First-principles data

Cd4 S2 Se1 Te1 (space group I-42m, #121)
functional: r2SCAN+rVV10
average volume per atom: 28.1 A^3/atom

Ca6 Ga1 In1 O2 (space group Fm-3m, #225)
functional: DFT-PBEsol
remark: doubtful: the cell and its end members may not have kept one structure
mixing energy relative to Ca3InO and Ca3GaO in the Pm-3m structure: 2.285 meV per atom

Al5 Cu1 (space group Pmmm, #47), on the lattice of AgAl5
functional: mBEEF
electronic DOS in a window of about ±0.2 eV centered on the Fermi energy: 0.341 states/eV per atom

Zn4STe3 (space group Amm2)
functional: Stillinger-Weber (force field)
lowest optical phonon frequency at Γ (imaginary shown as negative): 69.02 1/cm

Hg1 Pb2 Se5 Sn2 (space group Cm, #8)
functional: DFT-r2SCAN
mean first-shell distance at the Se site: 3.019 angstrom

Ru1 Y1 (space group Pm-3m, #221)
functional: rev-vdW-DF2
electronic DOS in a window of about ±0.2 eV centered on the Fermi energy: 0.875 states/eV per atom
mean carrier speed at the Fermi energy: 5.526 10⁵ m/s
arithmetic mean of the Voigt and Reuss shear moduli: 51.01 GPa
isotropic Young's modulus in the Voigt–Reuss–Hill (VRH) scheme: 134.1 GPa
elastic modulus C11: 216.2 GPa
elastic modulus C12: 72.53 GPa

wurtzite ZnS (space group P63mc), -0.8% uniaxial strain along [11-20]
functional: Stillinger-Weber (force field)
average volume per atom: 19.7 A^3/atom
measured: unstrained ZnS (P63mc): volume 19.81 Å³/atom (diffraction)

As1 Bi1 Lu4 P1 Sb1 (space group P2/m, #10), on the lattice of Sc4PAsBiSb
functional: SOGGA
electronic DOS in a window of about ±0.2 eV centered on the Fermi energy: 0.219 states/eV per atom

B1 Ir1 Ni2 Zn1 (space group P4/mmm, #123)
functional: DFT-r2SCAN
electronic DOS in a window of about ±0.2 eV centered on the Fermi energy: 0.209 states/eV per atom

GeSn8C (space group R3m)
functional: r2SCAN+rVV10
electronic DOS in a window of about ±0.2 eV centered on the Fermi energy: 0.206 states/eV per atom

Se1 V1 (space group P63/mmc, #194), -1% uniaxial strain along [0001]
functional: MACE-MPA-0 (machine-learned potential)
remark: not the ground state
lowest optical phonon frequency at Γ (imaginary shown as negative): 158.7 1/cm

Cu2 Pt3 (space group P-3m1, #164)
functional: DFT-r2SCAN
calculated electronic band gap: 0.00 eV

Ni2 Sn1 (space group P4/nmm, #129)
functional: SCAN+rVV10
E_form: -0.11 eV per atom

Ti3CN2 (space group P-3m1)
functional: HISS+SOC
calculated electronic band gap: 0.00 eV

ZrNbN2 (space group Pmma)
functional: SCAN
electronic DOS in a window of about ±0.2 eV centered on the Fermi energy: 0.438 states/eV per atom

In2GaAlAs3P (space group Cm), -1% biaxial strain in the (001) plane
functional: DFT-HSE06
cell length a: 13.55 angstrom
cell parameter along the b axis: 4.086 angstrom
lattice constant c: 7.200 angstrom
ρ: 4.916 g/cm^3
average distance from each atom to its closest neighbor: 2.453 angstrom
shortest In–X distance (X in the first shell): 2.537 angstrom

Ag2InAlSe4 (space group I-4)
functional: DFT-PBEsol
remark: doubtful
lattice contribution to the c-axis thermal conductivity at 300 K: 0.940 W/mK

MoGeSi (space group Imm2), on the lattice of TiGeSi
functional: TPSS
calculated electronic band gap: 0.00 eV

Cs1 O2 Sc1 (space group P4/nmm, #129)
functional: B1WC
calculated min. direct gap: 5.070 eV

ordered CaSe0.8Te0.2 (space group I4/m, #87)
functional: PET-OMAD-S+D3(BJ) (machine-learned potential)
E_form: -2.01 eV per atom

Ga1 Mo1 Ti2 (space group Fm-3m, #225)
functional: DFT-PBEsol
remark: without LO-TO splitting
ω_max(Γ): 259 1/cm

In3 Ni2 (space group P-3m1, #164), +1.6% uniaxial strain along [11-20]
functional: mBEEF
electronic DOS in a window of about ±0.2 eV centered on the Fermi energy: 0.319 states/eV per atom

Cl1 Ge1 N3 (space group P21/m, #11)
functional: PBE0
calculated electronic band gap: 4.60 eV

ordered Na0.5Li0.5S (space group P-6m2, #187)
functional: SevenNet-l3i5 (machine-learned potential)
average volume per atom: 20.7 A^3/atom

As2 Si1 V3 Zr3 (space group P-62m, #189), on the lattice of Zr3Ti3SiAs2
functional: MS-PBEl
electronic DOS in a window of about ±0.2 eV centered on the Fermi energy: 0.598 states/eV per atom
spin polarisation near the Fermi level: 13.89 %
largest on-site spin moment: 1.529 μB

As1 Cl4 Sb3 Te4 (space group Cm, #8), -3% biaxial strain in the (001) plane, other dimensions held
functional: rVV10
remark: without LO-TO splitting
ω_max(Γ): 203 1/cm

Br3 Cd1 Cl3 K1 Sb1 (space group P1, #1)
functional: DFT-r2SCAN
ε_∞ (isotropic average): 3.380
directionally averaged long-wavelength refractive index: 1.838

beta-Sn, -1% uniaxial strain along [001]
functional: LDA+SOC
average volume per atom: 26.0 A^3/atom
measured: unstrained Sn (I41/amd): volume 27.06 Å³/atom (298 K, diffraction)

C1 Ge3 Si3 Sn1 (space group Pm, #6)
functional: DFT-HSE06
E_form: 0.36 eV per atom

Al2 N4 Sn1 Zn1 (space group I-4, #82)
functional: DFT-HSE06
calculated min. direct gap: 3.072 eV
harmonic average of the effective mass of holes over crystal directions: 0.666 m0

Ac1 F2 I1 (space group P-3m1, #164), -0.8% uniaxial strain along [1-100]
functional: rVV10
remark: without LO-TO splitting
ω_max(Γ): 327 1/cm

MoV2TaC4 (space group Pmm2)
functional: SOGGA
E_form: -0.39 eV per atom